Simulation summary

* TaMn₂ Laves phase: GGA-PBEsol Mn spin moment 0.62 μB
* rhodochrosite (manganese carbonate) (R-3c): r2SCAN+D4 Mn spin moment 4.25 μB [measured: ordered moment = 5 μB (calcite, for Mn)]
* L12 Mn3Ir (Pm-3m): revTPSS Mn spin moment 2.71 μB [measured: ordered moment = 2.6 μB (L12 (AuCu3 type), for Mn)]
* MnBr₂ (manganese bromide) (P-3m1): r2SCAN0 Mn spin moment 4.61 μB [measured: ordered moment = 5 μB (CdI2 type, for Mn)]
* Mn₃Si (trimanganese silicide) (Fm-3m): vdW-DF-cx Mn spin moment 2.02 μB [measured: ordered moment = 0.2 μB (Heusler type, for Mn, Mn II site, approximate)]
* pyrite-type manganese ditelluride (Pa-3): RPBE Mn spin moment 4.18 μB [measured: ordered moment = 5 μB (pyrite, for Mn)]
* full-Heusler Mn₂VGa: rev-vdW-DF2 Mn spin moment 1.33 μB, V spin moment 0.68 μB [measured: ordered moment = 1.28 μB (for Mn, with roughly 8% anti-site disorder, at 6 K, by neutron diffraction), ordered moment = 0.71 μB (for V, 295 K, neutron diffraction at room temperature)]
* Mn4Nb2O9 (P-3c1): r2SCAN+D3 (remark: D3 may have made this false) Mn spin moment 4.10 μB [measured: ordered moment = 5 μB (for Mn, approximate, neutron diffraction)]
* 2-manganese tetraphosphide: vdW-DF3-opt2 Mn spin moment 0.00 μB
* h-holmium manganite: PBE0 (remark: 4f moments left out) Mn spin moment 3.23 μB [measured: ordered moment = 3.1 μB (for Mn, roughly, at 2 K, by neutron diffraction, on a powder)]
* zinc blende manganese(II) sulfide: revTPSS Mn spin moment 3.93 μB [measured: ordered moment = 5 μB (β, zinc blende, for Mn)]
* hexagonal MnPtGa (P6₃/mmc): r2SCAN+D3 Mn spin moment 4.00 μB
* ZnMn2O4 (I41/amd): r2SCAN+rVV10 Mn spin moment 3.23 μB
* Mn₃Ta₂O₈ (I4₁/a): PBE0 Mn spin moment 4.28 μB
* orthorhombic terbium manganite: B3LYP (remark: 4f moments left out) Mn spin moment 3.25 μB [measured: ordered moment = 3.9 μB (single crystal, for Mn, 15 K, neutron diffraction)]
* rock-salt MnO (Fm-3m): r2SCAN+rVV10 Mn spin moment 4.16 μB [measured: ordered moment = 4.58 μB (for Mn)]
* Mn₃Sn (P6₃/mmc): r2SCAN meta-GGA Mn spin moment 3.85 μB [measured: ordered moment = 3 μB (for Mn, by neutron diffraction)]
* L21 Pd₂MnSn: RPBE Mn spin moment 4.05 μB [measured: ordered moment = 4.2 μB (for Mn)]
* chalcopyrite manganese germanium diphosphide: rVV10 Mn spin moment 3.33 μB
* MnGeO₃ (manganese metagermanate) (Pbca): LAK Mn spin moment 4.20 μB [measured: ordered moment = 4.37 μB (orthopyroxene (enstatite type), for Mn, 1.1 K, first Mn sublattice, neutron diffraction)]
* Heusler Mn2VAl (Fm-3m): r2SCAN+D3 Mn spin moment 3.23 μB, V spin moment 1.96 μB [measured: ordered moment = 1.5 μB (for Mn, give or take 0.3, by neutron diffraction), ordered moment = 0.9 μB (for V, by neutron diffraction)]
* Cu₂MnIn (Fm-3m): B3LYP Mn spin moment 4.24 μB
* alpha-manganese(II) sulfate: rVV10 Mn spin moment 4.11 μB [measured: ordered moment = 4.8 μB (orthorhombic, for Mn, 4.2 K)]
* L21 Ru₂MnSi: OFR2 Mn spin moment 2.96 μB
* marokite (CaMn₂O₄): r2SCAN+rVV10 Mn spin moment 3.17 μB [measured: ordered moment = 3.6 μB (orthorhombic, for Mn, 4.2 K)]
* mullite-type BiMn₂O₅: vdW-DF3-opt2 Mn spin moment 2.94 μB
* Mn2Mo3O8 (P63mc): B3LYP Mn spin moment 4.19 μB, Mo spin moment 0.00 μB [measured: ordered moment = 4.3 μB (for Mn, 4.2 K, neutron powder diffraction)]
* MnPS₃ (manganese phosphorus trisulfide) (C2/m): HSE06 hybrid DFT Mn spin moment 4.46 μB [measured: ordered moment = 4.43 μB (for Mn, by neutron diffraction)]
* spinel manganese thiochromite: rev-vdW-DF2 Mn spin moment 3.79 μB, Cr spin moment 2.51 μB [measured: ordered moment = 4.7 μB (powder, for Mn, 4.2 K, neutron diffraction), ordered moment = 3 μB (powder, for Cr, 4.2 K, neutron diffraction)]
* Be₃Mn₄Si₃O₁₂S (P-43n): vdW-DF2 Mn spin moment 3.98 μB
* manganese aluminate spinel (Fd-3m): revTPSS Mn spin moment 3.87 μB [measured: ordered moment = 3.7 μB (spinel, for Mn, neutron diffraction)]
* BaMnO₃ (barium manganite) (P6₃mc): revTPSS Mn spin moment 2.23 μB [measured: BaMnO3 (P63/mmc): ordered moment = 1.31 μB (for Mn, 1.7 K, neutron powder diffraction)]